First-principles data

Within PBEsol, Fe3Co2Ni2 (R3m) (remark: without LO-TO splitting) is found to have a highest zone-center phonon frequency of 319 cm⁻¹.

As measured, Mn2SnS4 (Cmmm) has a = 7.407, b = 10.475, c = 3.667 Å (single crystal, single-crystal and powder X-ray diffraction, on the paper's own axes). orthorhombic Mn2SnS4 (Cmmm) was studied in r²SCAN, where its lattice constant a equals 7.361 Å, its lattice constant b equals 10.43 Å and its lattice constant c equals 3.665 Å.

Mg_Ti in tetragonal TiAl2 (I41/amd) (12.5% Mg doping) was studied in HSE06, where its density of states within about 0.4 eV of the Fermi level equals 0.322 states/eV per atom.

The (101) surface of Nb5Ir4Rh (P4/mmm) (5.6 Å film) was studied in HSE06, where its density of states within about 0.2 eV of the Fermi level equals 0.606 states/eV per atom.

the orthorhombic Nb5Ge (0 1 0) surface (Cmmm) (13.5 Å slab) was studied in r2SCAN+SOC, where its density of states within about 0.2 eV of the Fermi level equals 1.038 states/eV per atom.

Within r2SCAN+rVV10, the rhombohedral MgLa2MnO6 (11-20) surface (R-3) (8.2 Å slab) (remark: doubtful: it includes the strain energy of another functional's geometry) is found to have a surface energy of 1.57 J/m².

The (1 0 0) face of orthorhombic Sc2S3 (scandium(III) sulfide) (Fddd) (3.7 Å slab) was studied in PBEsol, where its ionization potential equals 5.93 eV.

hexagonal MgAlB4 (P6/mmm) was studied in PBEsol, where its density of states within about 0.2 eV of the Fermi level equals 0.116 states/eV per atom.

Within HSE06, the tetragonal CdSn4Te5 (0 0 1) surface (I4/mmm) (15.5 Å slab) is found to have a calculated band gap of 0.00 eV.

Within LDA, Cl substituting for Te (site 5 of 6) in Cd3Zn5Te8 (Pmm2) (1 in 16) (remark: doubtful: it includes the strain energy of another functional's geometry) is found to have a substitution energy of 0.09 eV.

Al_Ge in orthorhombic CoNiGe4 (Fmmm) (1 in every 16 substituted) was studied in LDA (remark: doubtful: it includes the strain energy of another functional's geometry), where its substitution energy equals -0.76 eV.

Sn_Ga (site 1 of 2) in tetragonal Ga3Al4As7 (I-4m2) (1 in every 6 substituted) was studied in PET-OMat-S (machine-learned potential), where its substitution energy equals 1.04 eV.